Calculated properties

Calculations on Nb3Fe2Au (P4/mmm) with PET-OMat-S (machine-learned potential) yield a C44 of 73.29 GPa, a ν_H of 0.362, an aggregate compressional wave velocity V_P of 4.931 km s⁻¹, an aggregate shear-wave velocity V_S of 2.291 km s⁻¹ and a Debye temperature (elastic) of 307.8 K.

With vdW-DF2, we obtain for rhombohedral BaIn2O4 (R-3m) an electron band mass of 0.33 m0.

With DFT-PBEsol, we obtain for orthorhombic Ca5Ga2P4 (Cmce) a N(E) within ~0.4 eV of E_F of 0.204 states/eV per atom.

With WC, we obtain for InGaS3 (P61) a direction-averaged hole mass m_h (harmonic mean) of 6.636 m0.

Calculations on half-Heusler MgCuSb (-1.5% (001) biaxial strain) with DFT (LDA) yield a N(E) within ~0.2 eV of E_F of 0.147 states/eV per atom, a strain-induced change in total energy of 3.206 meV per atom and a direction-averaged in-plane stress σ_ip (positive for tension) of -1.892 GPa.

With HSEsol, we obtain for trigonal Sc2C (P-3m1) (-2.25% (0001) biaxial strain) a calculated E_g of 0.0 eV.

Calculations on GeCl3F3Si (C2/m) (at 4 GPa) with PET-MAD-S 1.6+D3(BJ) (machine-learned potential) yield a mean atomic volume of 19 A^3/atom.

Calculations on triclinic Zn3PbHg2S6 (P1) (in the unit cell of Zn3CdHg2S6) with hybrid DFT (HSE06) yield a bulk modulus B of 75 GPa.

With SevenNet-l3i5 (machine-learned potential), we obtain for Sr2Ni3ZnGe4 (P-4m2) a bulk modulus B of 77 GPa.

With DFT-PBEsol, we obtain for rhombohedral Y5P4Sb (R-3m) a mean atomic volume of 23 A^3/atom.

Calculations on tetragonal Mg2Zn3S5 (I-4m2) (in the unit cell of Mg2Cd3S5) with MS1 yield an electron band mass of 0.22 m0.

Calculations on monoclinic Sb2O3 (P2_1/m) (pressure: 4 GPa) with PET-OMat-S+D3(BJ) (machine-learned potential) yield a mean atomic volume of 15 A^3/atom. Experiment gives Sb2O3 (Fd-3m) at ambient pressure a volume of 17.10 Å³/atom (diffraction).